Simulation summary

crystal; symmetry; system; method; result; expt.
Fe₂MnAl; F4̄3m, no. 216; -; r²SCAN; "unscreened Drude ħω_p 5.50 eV; first (lowest) plasmon energy 16.46 eV; −Re(ε)/Im(ε) at a wavelength of 633 nm 0.04; solar absorptivity of the opaque material 41 %; T_lum (film thickness 10 nm) 29 %; interband ε2 averaged over 800–2500 nm 25"; -
Mg₂Hf₂Ir₃; R3̄m, no. 166; -; r²SCAN; "Hf–Ir nearest-neighbor distance 2.68 Å; Mg–Ir nearest-neighbor distance 2.70 Å"; -
MgMnPt₆; P4/mmm, no. 123; -; r²SCAN; net spin moment 0.54 μ_B/atom; -
YSc₅Rh₄; P4/mmm, no. 123; -; r²SCAN; "L* 74; a* coordinate in CIELAB color space 4; b* (CIELAB color) 12; CIELAB chroma 13"; -
Ba₂Ni₂Ge₂N; C2/m, no. 12; -; r²SCAN; "mean Bader basin volume V_Bader of Ba 27.3 Å³; mean Bader basin volume V_Bader of Ni 16.0 Å³; mean Bader basin volume V_Bader of Ge 25.5 Å³; mean Bader basin volume V_Bader of N 13.7 Å³"; -
SrNiTeO₆; P312, no. 149; -; r2SCAN + SOC; "valence-band spin splitting 56 meV; spin splitting of the conduction band 5 meV"; -
PtV₄S₈; P6₃/mmc, no. 194; -; r²SCAN; calculated band-gap energy (incl. SOC) 0.00 eV; -
SnN2; Pa-3; -; r²SCAN; "shear modulus 158 GPa; E-modulus 379 GPa; Poisson ratio (ν) 0.20; crystallographic density Dx 7.40 g cm⁻³; K 211 GPa; universal anisotropy index (5G_V/GR + KV/KR − 6) 0.01"; bulk modulus = 219 GPa
Ba₃Cu₁₇AgP₆; C2/m, no. 12; -; r²SCAN; "3p-projected electron count per P site in the occupied bands 4.4; DOS-weighted average of E − EF over occupied P 3p states -3.59 eV"; -
SrCaMg4Pt2; Amm2; -; r²SCAN; N(EF) 0.56 per eV per atom; -
Ca₂Pt₆P; C2/m, no. 12; -; r²SCAN; "mean Bader basin volume V_Bader of Ca 11.9 Å³; mean Bader basin volume V_Bader of Pt 20.1 Å³; mean Bader basin volume V_Bader of P 12.3 Å³"; -
Ti₂Nb₅Ru; Pbam, no. 55; 99Ru Mössbauer effect; r²SCAN; "Ru isomer shift relative to Ru metal 0.02 mm/s; nuclear quadrupole coupling constant of ruthenium -0.56 mm/s; Vzz at the Ru nucleus -7.23 ×10²¹ V/m²; asymmetry parameter η of the Ru EFG tensor 0.56"; -